Calculated properties

r2SCAN gives Sc2S2Se (Immm) an a of 3.767 Å, a b lattice parameter of 5.120 Å, a lattice parameter c of 11.86 Å, a volumetric mass density of 3.382 g/cm3 and a mean distance to the closest neighbouring atom of 2.594 Å. r2SCAN gives CaSn2 (P-3m1) an a of 4.484 Å, a lattice parameter c of 5.231 Å, a volumetric mass density of 5.059 g/cm3, a mean distance to the closest neighbouring atom of 3.013 Å, a shortest Ca nearest-neighbour distance of 3.253 Å and a distance from calcium to the furthest atom in its first coordination sphere of 3.253 Å. PBEsol predicts that oP10-chromium tetraboride has an a of 4.683 Å, a b lattice parameter of 5.448 Å, a lattice parameter c of 2.826 Å, a volumetric mass density of 4.387 g/cm3 and a mean distance to the closest neighbouring atom of 1.787 Å. As measured, it has a = 4.747, b = 5.48, c = 2.868 Å (single crystal, single-crystal X-ray diffraction, on the paper's own axes) and a density of 4.25 g/cm³ (theoretical density). r2SCAN gives rhombohedral Ir2CuAl4 (R-3m) an a of 4.212 Å, a lattice parameter c of 19.96 Å, a volumetric mass density of 9.027 g/cm3 and a mean distance to the closest neighbouring atom of 2.503 Å.